Computed values

PBE+U gives TiVO4 (space group P21/m) (-4.5% biaxial strain in the (100) plane) a maximum local spin moment of 1.005 Bohr magnetons.
PET-OMat-S (machine-learned potential) predicts that TaVS5 (tantalum vanadium sulfide) (space group I4mm) (at 0.5 gigapascals) has an atomic volume of 31.8 A^3/atom.
PET-MAD-S 1.6 (machine-learned potential) predicts that Y6InAlN8 (yttrium indium aluminum nitride) (space group C2/m) has a lowest zone-center optical phonon frequency (negative if imaginary) of -126.2 cm⁻¹.
LDA gives ordered Cd0.5Zn0.5O (space group R3m) an atomic volume of 13.5 A^3/atom.
r2SCAN predicts that ScLaBiFeO6 (space group R3) (ε_[0001] = -0.75%, uniaxial) (remark: not the ground state) has a net magnetization of 0.50 μB/atom.
PBEsol gives ordered Hf0.5Zr0.5Se2 (space group P21/m) a density ρ of 6.102 g/cm^3, a mean nearest-neighbor separation of 2.582 angstrom, an a of 7.445 angstrom, a cell parameter along the b axis of 5.300 angstrom, a cell length c of 8.077 angstrom and a cell angle beta (conventional cell) of 90.16 deg.
As measured, MnSn0.166667Ge0.166667C0.333333 (alloy, Pm-3m) has a saturation moment per atom of 0.144 μB (1.8 K, isothermal magnetization M(H)). revPBE predicts that Mn6SnGeC2 (space group P4/mmm) has a net magnetization of 0.73 μB/atom.
PBEsol predicts that nickel monoaluminide (NiAl) (space group P-6m2) (remark: without LO-TO splitting) has an ω_max(Γ) of 373 cm⁻¹.
PBEsol predicts that TaHf2WO8 (space group Cmm2) has an atomic volume of 12.0 A^3/atom.
When unstrained HfS2 (1T, CdI2-type, P-3m1) is measured, the band gap is 1.99 eV (300 K, optical absorption). GW (G0W0 from LDA) predicts that CdI2-type hafnium disulfide (ε_[1-100] = +1%, uniaxial) has a calculated band gap of 1.86 eV.
PBEsol predicts that LiC (lithium carbide) (space group Immm) (under biaxial strain of +2.4% in the (001) plane, other dimensions fixed) has a lowest zone-center optical phonon frequency (negative if imaginary) of 285.8 cm⁻¹, an average ε_∞ of 3.355 and a mean long-wavelength refractive index of 1.832.
Experimentally, ScPb2TaO6 (Fm-3m) has a highest zone-centre phonon of 830 cm⁻¹ (Raman scattering). PBE gives ScPb2TaO6 (scandium lead tantalum oxide) (space group Pmm2) (remark: without LO-TO splitting) an ω_max(Γ) of 721 cm⁻¹.
SevenNet-0+D3(BJ) (machine-learned potential) gives La2AlTaO7 (lanthanum aluminum tantalum oxide) (space group Cmmm) a formation enthalpy of -2.88 eV atom⁻¹.
PBE predicts that Cd2SeTe (space group P3m1) (+3% biaxial strain in the (0001) plane, other dimensions held) has a lowest zone-center optical phonon frequency (negative if imaginary) of 30.43 cm⁻¹.
PBE gives Na2LiClBr2 (space group P3m1) (ε_biax = -1% in the (0001) plane) an atomic volume of 23.5 A^3/atom.
SevenNet-0 (machine-learned potential) gives Y3GaN4 (yttrium gallium nitride) (space group R-3m) an atomic volume of 13.5 A^3/atom.
PBEsol predicts that Zn2InAlO5 (zinc indium aluminum oxide) (space group P63/mmc) has a formation enthalpy of -1.95 eV atom⁻¹.
HSE06@PBE gives ZnInAlS4 (space group I-4) a calculated band gap of 3.40 eV.
AM05 predicts that sodium hydroxide (NaOH) (space group R3m) ([0001]–[11-20] shear strain: +0.75%) has an effective mass of electrons of 0.44 m_e.
MACE-MPA-0 (machine-learned potential) gives ordered SrSe0.25S0.75 (space group Pm-3m) a polycrystalline longitudinal elastic wave velocity v_l of 4.786 km s⁻¹, a shear sound speed (polycrystalline) of 2.855 km s⁻¹ and a Debye temperature (elastic) of 307.1 K.
r2SCAN gives L10 NiFe (space group P4/mmm) (started as Cmmm) (remark: doubtful: it includes the strain energy of another functional's geometry) a formation enthalpy of -0.10 eV atom⁻¹.
PET-OMat-S+D3(BJ) (machine-learned potential) gives MoSTe (space group R3m) (ε_[1-100] = -1%, uniaxial) (remark: without LO-TO splitting) an ω_max(Γ) of 429 cm⁻¹.
PBE0 gives Li4AuCuSb2 (lithium gold copper antimonide) (space group R3m) (under biaxial strain of +3% in the (0001) plane, other dimensions fixed) a calculated direct gap E_g,dir of 0.931 eV.
In experiments on LiI (P63/mmc), a = 4.48 Å (hexagonal). In experiments on LiI (cubic, Fm-3m), the density is 4.08 g/cm³. PBE predicts that lithium iodide (LiI) (space group P63/mmc) has an a of 4.235 angstrom, a cell length c of 6.981 angstrom, a density ρ of 4.100 g/cm^3 and a mean nearest-neighbor separation of 3.004 angstrom.
r2SCAN gives Sr2MnVO6 (strontium manganese vanadium oxide) (space group C2/m) a maximum local spin moment of 3.600 Bohr magnetons.
Experimentally, Pt (Fm-3m) has a volume of 15.09 Å³/atom (diffraction). r2SCAN gives Pt (space group Fm-3m) an atomic volume of 15.3 A^3/atom.
SCAN predicts that MgTi2O4 (magnesium titanium oxide) (space group Fd-3m) (under biaxial strain of -2.4% in the (001) plane, other dimensions fixed) has a density of states within about 0.4 eV of the Fermi energy of 0.544 states/eV per atom.
PBEsol gives a nanosheet of copper gallium telluride (CuGaTe2) a density of states within about 0.2 eV of the Fermi energy of 0.613 states/eV per atom.
LDA predicts that Cu2PbPAs (space group P4mm) (remark: doubtful: it includes the strain energy of another functional's geometry) has a formation enthalpy of 0.12 eV atom⁻¹.
MACE-MPA-0 (machine-learned potential) predicts that ZrAgZnC2 (zirconium silver zinc carbide) (space group I-4m2) (at 6 gigapascals) has a lowest zone-center optical phonon frequency (negative if imaginary) of 26.75 cm⁻¹.
vdW-DF-cx predicts that antiperovskite Ca3PbO has a polycrystalline shear modulus in the Voigt-Reuss-Hill approximation of 49.94 GPa, a VRH Young's modulus of 116.3 GPa, an elastic stiffness c11 of 115.8 GPa, an elastic stiffness c12 of 28.85 GPa, an elastic stiffness c44 of 54.77 GPa and an isotropic Poisson ratio (VRH) of 0.165.
PET-OMat-S (machine-learned potential) predicts that the Co-Pt-Cu compound CoPt2Cu2 (space group R3m) has a bulk modulus K of 188 GPa.